We ran PBE+D3(BJ) on RbNaH2O2 (space group Pm) and found that its calculated largest energy gap near the Fermi level is 2.594 eV and its calculated E_LUMO − E_HOMO is 2.594 eV.
We ran PBE on a film with its surfaces parallel to the (010) planes of Ba₃Al₂Si₂ (thickness ≈ 10 Å, Ca substituted for the outermost Ba) and found that its ⟨d_NN⟩ is 2.867 angstrom, its out-of-plane distance between the outermost atoms is 7.855 angstrom and its distance from a substituent to the closest unsubstituted atom of the slab is 3.175 angstrom.
When BaAlBTiO₆ (space group #146) is calculated with PBEsol, the calculated band-gap energy is 3.78 eV.
We ran r²SCAN on the point defect Cl_S in zirconium silicon sulfide (space group #129) (on 1 of 8 sublattice sites) and found that its calculated E_LUMO − E_HOMO is 0.000 eV.
We ran PBE on the point defect Mg_Zn in CaZn₂As₂ (space group #164) (on 1 of 12 sublattice sites) and found that its calculated largest energy gap near the Fermi level is 0.411 eV and its calculated E_LUMO − E_HOMO is 0.411 eV.
We ran r²SCAN on the (110) TaTiC₂ surface (space group #123) (thickness t = 6.6 Å) and found that its mean density of states in a window of roughly ±0.2 eV centred on E_F is 0.286 states/eV per atom.
When Cs₃Sn₂PbI₉ (space group #164) is calculated with HSEsol (remark: doubtful: it includes the strain energy of another functional's geometry), the energy relative to the composition-weighted average of CsSnI₃ and CsPbI₃ in their Pm3̄m forms is 0.355 meV atom⁻¹.
When SiGe (space group #160) is calculated with PBE, the a-axis length is 3.963 angstrom and the cell parameter along the c axis is 38.76 angstrom.
We ran PBE on Cd2Hg2ZnTe5 (space group R3m) and found that its a-axis length is 4.636 angstrom, its cell parameter along the c axis is 56.82 angstrom, its D_calc is 6.262 g/cc, its ⟨d_NN⟩ is 2.815 angstrom and its smallest interatomic separation is 2.680 angstrom.
When HgZnTe₂ (space group #160) is calculated with PET-MAD-S 1.6 (machine-learned potential), the E_form is -0.38 eV atom⁻¹.
We ran r²SCAN on theta-aluminium oxide and found that its volume is 9.4 Å³/atom. As measured, Al2O3 (C2/m) has a volume of 9.37 Å³/atom (diffraction).
When the (112̄0) silver cobaltite surface (space group #166) (thickness t = 7.1 Å) is calculated with PBEsol, the surface energy per unit area is 1.55 J/m^2.
When Sn₂GeSi (space group #42) is calculated with r²SCAN, the mean density of states in a window of roughly ±0.2 eV centred on E_F is 0.337 states/eV per atom and the avg. Fermi velocity v_F is 9.683 10⁵ m/s.
When the (001) G-phase MnAl₁₂ surface (thickness t = 3.7 Å) is calculated with r²SCAN, the calculated band-gap energy is 0.00 eV.
When the (112̄0) iron palladium surface (space group #166) (thickness t = 6.7 Å) is calculated with PBEsol, the mean density of states in a window of roughly ±0.2 eV centred on E_F is 0.920 states/eV per atom, the degree of spin polarisation around E_F is -62.93 % and the largest on-site spin moment is 3.048 μ_B.
When the (010) K₂Au₂GeSe₄ surface (space group #70) (thickness t = 14.0 Å) is calculated with PET-MAD-S 1.6 (machine-learned potential), the surface energy per unit area is 0.23 J/m^2.
When the (010) SrCa₃O₄ surface (space group #12) (thickness t = 6.9 Å) is calculated with PBEsol, the ionization potential is 3.57 eV.
When the (101) bismuth oxytelluride surface (space group #139) (thickness t = 3.8 Å) is calculated with PBE, the ionization potential is 4.89 eV.
When lanthanum dialuminide (space group #141) is calculated with LDA, the mean density of states in a window of roughly ±0.4 eV centred on E_F is 0.588 states/eV per atom.
When Ga₄Al₄N₂As₅P (space group #8) is calculated with RPBE (remark: doubtful), the m_h* (harmonic average over directions) is 0.469 m0.
When Sn2GeSi3N8 (space group Pm) is calculated with PET-OMAD-S (machine-learned potential), the Voigt–Reuss–Hill shear modulus is 65.81 GPa, the Hill Young's modulus E_H is 169.8 GPa, the max. Γ phonon freq. (computed cell) is 977.3 cm-1, the energy relative to the composition-weighted average of Sn₃Si₃N₈ and Ge₃Si₃N₈ in their Pm forms is 18.91 meV atom⁻¹, the Poisson's ratio (Voigt–Reuss–Hill average) is 0.290 and the empirical Vickers hardness estimate is 9.937 GPa.
When rock-salt strontium monosulfide (space group #225) is calculated with HSE06@PBE, the calculated band-gap energy is 3.56 eV. In experiments on SrS (Fm-3m), the band gap is 4.3 eV (rock salt, indirect).
We ran PBE on the point defect Pt_Cu× in L1₁-ordered PtCu (periodic cell with 32 atoms) and found that its average nearest-neighbor outward relaxation at the defect site is 0.025 angstrom and its maximum host-atom displacement Δr_max is 0.053 angstrom.
When HfSnS₄ (space group #156) is calculated with PBE+D3(BJ), the calculated largest energy gap near the Fermi level is 1.063 eV and the calculated E_LUMO − E_HOMO is 1.063 eV.